Computed values

At the rev-vdW-DF2 level, tungsten titanium molybdenum telluride (W2TiMoTe8) [P3m1, no. 156] (uniaxial strain ε = +1.6% along [1-100]) shows a volume of 26.0 Å³/atom.
At the r²SCAN level, CrAu3 intermetallic [Pm-3m, no. 221] (+2% biaxial strain parallel to (001)) shows a volume of 17.3 Å³/atom.
At the HISS level, InSb2Sn [P4/mmm, no. 123] (-1% biaxial strain parallel to (001)) shows a volume of 27.5 Å³/atom.
At the r²SCAN level, In4GaAs3Sb2 [Imm2] (+1.5% biaxial strain in the (010) plane) shows a volume of 24.9 Å³/atom.
According to vdW-DF-cx, GeSSe [P-4m2, no. 115] has a volume of 24.3 Å³/atom.
At the rSCAN level, Ag2BeGeSTe3 [P1, no. 1] shows a volume of 26.2 Å³/atom.
According to r²SCAN, Li3Au8 [C2/m] has a volume of 16.5 Å³/atom.
At the GGA-PBEsol level, indium gallium telluride (InGaTe2) [I222, no. 23] (under 2 GPa pressure) shows a volume of 26.8 Å³/atom.
According to r²SCAN, Sc4TeSe5 [C2] has a volume of 25.4 Å³/atom.
According to HSE, Cs4PRb2Sb [P-6m2, no. 187] has a volume of 49.3 Å³/atom.
At the r²SCAN level, AsMgPPd5Y [P4mm, no. 99] shows a volume of 16.4 Å³/atom.
In the lab, unstrained BaFe4O7 (P63/m) shows a volume of 13.27 Å³/atom (diffraction). At the r²SCAN level, barium iron oxide (BaFe4O7) [P63/m, no. 176] (uniaxial strain ε = +2.25% along [1-100]) (remark: not the ground state) shows a volume of 13.6 Å³/atom.
According to r²SCAN, barium thallium oxide (BaTl2O4) [Cmcm, no. 63] (uniaxial strain ε = +1% along [001]) has a volume of 15.8 Å³/atom.
At the MS0 level, lead mercury tin sulfide (PbHgSnS3) [P3m1, no. 156] shows a volume of 23.9 Å³/atom.
At the r²SCAN level, nickel zinc phosphide (Ni9ZnP2) [P4/mmm, no. 123] shows a volume of 10.5 Å³/atom.
According to TM, C2In4SSn [P-6m2, no. 187] has a volume of 18.0 Å³/atom.
At the PET-OMat-S (machine-learned potential) level, IrAg6 intermetallic [I4/mmm, no. 139] shows a volume of 17.2 Å³/atom.
According to r²SCAN+rVV10, Ir2Pt2Ni3Al7 [P4/mmm] has a volume of 12.9 Å³/atom.
According to PET-OMAD-S (machine-learned potential), TiW2Al6 intermetallic [C222, no. 21] (under 9 GPa pressure) has a volume of 14.6 Å³/atom.
According to GGA-PBEsol, strontium iron oxide (SrFe7O12) [Im-3, no. 204] has a volume of 9.1 Å³/atom.
At the EAM (force field) level, Ta7Pt6 intermetallic [R-3m, no. 166] (uniaxial strain ε = -0.5% along [11-20]) shows a volume of 17.3 Å³/atom.
At the r²SCAN+D3(BJ) level, VMoS2Se2 [R3m] (-2.4% biaxial strain in the (0001) plane) shows a volume of 18.2 Å³/atom.
According to GFN1-xTB (tight binding), cobalt palladium nickel silicide (CoPdNi2Si4) [Pm, no. 6] (+1.5% biaxial strain parallel to (001)) has a volume of 14.0 Å³/atom.
At the GGA-PBEsol level, Al2Te3 (dialuminum tritelluride) [Imm2, no. 44] shows a volume of 31.3 Å³/atom.